Calculated properties

With optB88-vdW, we obtain for the La3Sc(100) surface (Imm2) (3.6 Å thick layer) a work function φ of 2.81 eV.
With AM05, we obtain for a neutral C vacancy (4-fold site) in Ga4C3 (R-3m) (28-atom cell, C-rich) (remark: doubtful: it includes the strain energy of another functional's geometry) a defect formation enthalpy ΔH_f of 0.76 eV.
Calculations on Ni2CuIn (P-6m2) with DFT (LDA) yield a density of states N(E) averaged over approximately E_F ± 0.4 eV of 0.742 states/eV per atom.
With DFT-PBE, we obtain for a substitutional Pt impurity at the Ni site (PtNi) in CoNiSi4 (P4/mmm) (sublattice concentration 1/4) a lattice constant a of 3.833 angstrom, a unit cell dimension c of 5.473 angstrom, a mean dopant–neighbour distance over the 8 closest atoms of 2.463 angstrom and a relative change in volume per atom of 3.191 %.
With DFT-PBEsol, we obtain for the (11-20) surface of MgS2 (R-3m) (21.9 Å film) an ionization energy of 5.10 eV.
Calculations on D03 FeCo3 with WC yield a density of states N(E) averaged over approximately E_F ± 0.4 eV of 1.262 states/eV per atom, a spin polarization near the Fermi level of -73.28 % and a maximum spin magnetic moment on a single atom of 2.663 μB.
With DFT-HSE06, we obtain for a neutral missing Se atom (VSe) in a sheet of HfSSe (cell size N_atoms = 36) (remark: doubtful: the step to a band edge, which was taken from another method's bands, may not hold here) an ionization energy of 4.84 eV.
Calculations on a freestanding sheet of manganese thiogallate (MnGa2S4) with DFT-PBE (remark: doubtful) yield a work function φ of 5.65 eV.
Calculations on a freestanding sheet of MgSn3O4 (I4mm) (2-layer slab) with PBE0@PBE yield a calculated minimum direct energy gap of 3.349 eV.
Calculations on PtAu (P4/mmm) with EAM (force field) yield an average volume per atom of 16.9 A^3/atom.
Calculations on the (110) surface of aluminum nitride (AlN) (F-43m) (10.9 Å thick layer) with WC (remark: doubtful: it includes the strain energy of another functional's geometry) yield a surface energy per unit area of 2.37 J m⁻².
In experiments on CdTe (P63mc), the band gap is 1.47 eV (film, UV-Vis absorption). With SCAN, we obtain for the (11-20) surface of wurtzite CdTe (P63mc) (11.5 Å film) a calculated E_g of 1.80 eV.
With r²SCAN+rVV10, we obtain for a substitutional W impurity at the Nb site (WNb) in TaNb2Co3 (P4/mmm) (sublattice concentration 1/8) (remark: doubtful: it includes the strain energy of another functional's geometry) a substitutional energy of 0.77 eV.
Calculations on the HfTiSi2(010) surface (Pmc21) (5.1 Å thick layer) with DFT-PBEsol yield a density of states N(E) averaged over approximately E_F ± 0.2 eV of 1.070 states/eV per atom.
With PET-OMat-S+D3(BJ) (machine-learned potential), we obtain for Cd6MgHg5S6Te6 (P31m) an incompressibility of 46 GPa.
With DFT-PBEsol, we obtain for a neutral Zn interstitial (Zn_i) in ScZnInO4 (R3m) (cell size N_atoms = 28) a largest atomic shift in the host crystal of 1.233 angstrom.